Simulation summary

crystal; space group; system; expt.; functional; remark; result
alpha-Bi2Pd; -; -; volume 24.95 Å³/atom (diffraction); PET-OMAD-S (machine-learned potential); -; cell volume per atom 24.8 A^3/atom
YRe2GeC; Cmcm; -; -; PBE; -; electronic density of states near the Fermi level (within about 0.4 eV) 0.554 states/eV per atom
GeSi5N8; R-3m; substitutional Ce on the Si site (4-fold site), 1 in 20; -; PBE; doubtful; substitution energy E_sub 1.68 eV
TaSnSe4; P2/m; -; -; PET-OMat-S (machine-learned potential); doubtful: it includes the strain energy of another functional's geometry; ΔE_f -0.53 eV atom⁻¹